First-principles data

| compound | space group | system | theory | remark | computed direct band gap [eV] | expt. |
|---|---|---|---|---|---|---|
| K4SnS4 | P-43m | +1.5% biaxial strain in the (001) plane | PBE0@PBE | - | 3.555 | - |
| α-quartz GeO2 | P3221 | - | PBE | - | 2.902 | band gap = 6.6 eV (hexagonal, quartz type) |
| BiSbSeTe<sub>2</sub> | - | 2D sheet | HSE06@PBE | - | 1.452 | - |
| Ge<sub>5</sub>Si | Imm2 | - | GFN1-xTB (tight binding) | - | 0.486 | - |
| HfZnO3 | R32 | +2.25% uniaxial strain along [0001] | PBEsol | - | 3.550 | - |
| ferroelectric lithium tantalate | R3c | biaxially strained by -4.5% in the (0001) plane | HSE06@PBE | - | 5.734 | unstrained LiTaO3 (R3c): smallest direct gap = 4.9 eV (298 K) |
| rutile titanium dioxide | P4<sub>2</sub>/mnm | - | GW (G0W0 from LDA) | - | 3.271 | smallest direct gap = 3.2 eV (rutile) |
| zinc-blende Si<sub>0.5</sub>Ge<sub>0.5</sub> | F-43m | - | HSE06 | - | 2.655 | - |
| ordered MoS<sub>1.75</sub>Se<sub>0.25</sub> | Pm | uniaxial strain ε = +2.25% along [010] | GW (G0W0 from PBE) | - | 1.729 | - |
| trigonal GST-147 | - | biaxially strained by -1% in the (0001) plane | HSE06@PBE | doubtful: the step to a band edge, which was taken from another method's bands, may not hold here | 0.356 | - |
| 4H-silicon carbide | P6<sub>3</sub>mc | starting from P63mc structure 2 | LDA | - | 3.315 | SiC (cubic, F-43m): smallest direct gap = 6.0 eV (300 K) |
| paraelectric cesium dihydrogen phosphate | - | biaxially strained by -0.75% in the (001) plane | HSE06@PBE | - | 7.017 | - |
| MgGaAlO4 | Imma | -2.4% uniaxial strain along [100] | PBEsol+D3 | - | 4.124 | - |
| In<sub>2</sub>AlP<sub>2</sub>As | Imm2 | - | PBE+D3(BJ) | - | 1.073 | - |
| SrMg<sub>2</sub>Bi<sub>2</sub> | P-3m1 | - | HSE06@PBE | - | 1.037 | - |
| mercurous bromide | I4/mmm | uniaxial strain ε = +0.8% along [100] | rev-vdW-DF2 | - | 2.292 | - |
| stannite-type copper zinc germanium sulfide | - | - | PBEsol | - | 0.398 | band gap = 2.25 eV (stannite, 300 K, direct) |
| BaZrO3 | I4/mcm | - | HSE06@PBE | - | 5.111 | BaZrO3 (cubic perovskite, Pm-3m): smallest direct gap = 4.89 eV (UV-visible transmittance) |
| ZrSi5N8 | Pm | on the lattice of TiSi5N8 | GFN1-xTB (tight binding) | - | 1.671 | - |
| LuSi<sub>2</sub>NbO<sub>8</sub> | I-4m2 | - | LDA | - | 3.058 | - |
| Al3PAs2 | P3m1 | - | PBE0@PBE | - | 3.570 | - |
| SnSiO4 | P2 | - | HSE06@PBE | - | 3.998 | - |
| lead iodide | P4<sub>2</sub>/mnm | - | HSE06 | - | 2.900 | PbI2 (P-3m1): band gap = 2.3 eV |
| BaPbZr<sub>2</sub>O<sub>6</sub> | P4/mmm | biaxially strained by -0.5% in the (001) plane | LAK | - | 3.945 | - |